Simulation summary

Q: What does HSE give for W2CoAl3 (space group R-3m) (+3% biaxial strain in the (0001) plane)?
A: The density of states within about 0.2 eV of the Fermi energy is 0.155 states/eV per atom.

Task: estimate the r²SCAN result for intermetallic ScRh4In3 (space group R-3m) (sheared by +6.75% between the [1-100] and [0001] axes).
Answer: mean nearest-neighbor separation 2.737 angstrom, minimum first-shell coordination distance d_min of In 2.731 angstrom and longest In bond length in the first coordination shell 2.854 angstrom

Q: What does DFT-LDA give for ZrMo3Se2Te6 (space group P3m1)?
A: The density of states within about 0.4 eV of the Fermi energy is 0.298 states/eV per atom.

Task: estimate the HSEsol result for C3H6N8 (space group P-1).
Answer: effective mass of electrons 3.64 mₑ

Task: estimate the evGW0@r2SCAN result for I2Br (space group C2) (uniaxial strain ∥ [100]: -1%) (remark: doubtful: the step to a band edge, which was taken from another method's bands, may not hold here).
Answer: computed smallest direct gap 3.046 eV

Q: What does GGA-PBEsol give for LuAuP2 (lutetium gold phosphide) (space group P4/nmm)?
A: The E_form is -0.70 eV/atom.

Task: estimate the rVV10 result for C14H16Cl2N2O6 (space group P-1) (ε_biax = -2.4% in the (100) plane).
Answer: volume per atom 9.3 A^3/atom
Measurements on unstrained C14H16Cl2N2O6 (P-1) find a volume of 9.91 Å³/atom (180 K, diffraction).

Q: What does PET-MAD-S 1.6 (machine-learned potential) give for Ge5S3Te2 (space group Immm) (remark: without LO-TO splitting)?
A: The highest-frequency Γ mode without LO–TO splitting is 210 cm-1.